Simulation summary

HSE06+D3(BJ) gives C2H6Cl2SO (space group P21) (at 4 GPa) a calculated smallest direct gap of 3.722 eV.

DFT (PBEsol) predicts that LiCdInSe3 (space group Cm) has a lowest optical phonon at the zone centre (negative if imaginary) of 43.98 cm⁻¹.

MACE-MPA-0 (machine-learned potential) gives HfN$_6$Y$_5$ (space group C2/m) a bulk modulus of 172 GPa.

r2SCAN meta-GGA gives GaMn$_2$Mo (space group Fm$\bar{3}$m) (remark: doubtful) a volume of 14.4 Å³ per atom.

HSE06 hybrid DFT gives MgRh$_2$Si$_2$Y (space group P$\bar{3}$m1) a formation energy of -1.02 eV per atom.

SevenNet-0 (machine-learned potential) gives Ag$_2$FeO$_8$Ru (space group I$\bar{4}$) a volume of 12.4 Å³ per atom.

DFT (PBEsol) predicts that orthorhombic CaTiO3 (space group Pnma) has a lattice constant a of 5.442 Å, a lattice constant b of 7.602 Å, a lattice constant c of 5.344 Å, a density of 4.084 g/cm³, a mean distance to the nearest neighbour of 2.027 Å and a shortest distance from Ti to another atom of 1.949 Å. Experiment gives it a = 3.79 Å (perovskite, pseudocubic cell, on the paper's own axes) and a density of 4 g/cm³ (perovskite, approximate).

HSE06+D3(BJ) predicts that C22H32O4 (space group P-1) (remark: doubtful: it includes the strain energy of another functional's geometry) has a formation energy of -0.19 eV per atom.

WC gives AgS (space group C2/c) a density of states within about 0.4 eV of the Fermi level of 0.395 states/eV per atom.

PBEsol+DMFT gives Ni$_9$ScY$_2$ (space group R$\bar{3}$m) (P = 1.5 GPa) a largest lasting moment of a d shell in the paramagnet of 0.124 μB, a largest instantaneous moment of a d shell of 1.016 μB and a mass enhancement of the quasiparticles of 1.528.

r2SCAN meta-GGA gives C$_4$Cu$_2$KNa (space group P4/mmm) a median energy of the optical transitions of 4.333 eV.

rVV10 predicts that C22H32Se4 (space group P-1) has a volume of 9.3 Å³ per atom.

mTASK predicts that CsF$_6$Mn (space group R$\bar{3}$m) has a spin polarisation near the Fermi level of 100 % and a largest spin moment on one atom of 2.402 μB.

r2SCAN meta-GGA gives AuCl$_4$Li$_3$ (space group R3m) (remark: doubtful) a hole mass (harmonic mean over directions) of 4.604 m_e.

r2SCAN meta-GGA predicts that C$_4$CrMoSi$_2$ (space group P3m1) has a magnetic moment of 0.16 μB per atom.

DFT (PBEsol) gives SnPb6Si (space group Amm2) a lowest optical phonon at the zone centre (negative if imaginary) of 13.76 cm⁻¹.

MS-B86bl gives γ-Nb4N3 (space group I4/mmm) a formation energy of -0.91 eV per atom.

r2SCAN meta-GGA predicts that FeInS$_7$Y$_3$ (space group P6$_3$) has a bulk modulus of 68 GPa.

DFT (PBEsol) predicts that GaMoTi$_4$ (space group P4/mcc) (remark: without LO-TO splitting) has a highest zone-center phonon of 292 cm⁻¹.

SCAN+rVV10 gives antiperovskite Ba$_3$OSn (space group Pm$\bar{3}$m) (under biaxial strain of -1.5% in the (001) plane) a volume of 31.4 Å³ per atom. When unstrained Ba3OSn (Pm-3m) is measured, the volume is 32.34 Å³/atom (diffraction).

DFT (PBEsol) predicts that TbPtAs (space group F-43m) (remark: without LO-TO splitting) has a highest zone-center phonon of 161 cm⁻¹.

DFT (PBEsol) gives IrCu6 (space group R-3m) a formation energy of 0.10 eV per atom.

rev-vdW-DF2 predicts that B$_2$Ti$_2$W (space group P4/mbm) has a density of states within about 0.2 eV of the Fermi level of 0.428 states/eV per atom.

WC predicts that MnSc$_2$Zn (space group Cmmm) (120° spiral spin structure) has a magnetic moment of 0.00 μB per atom.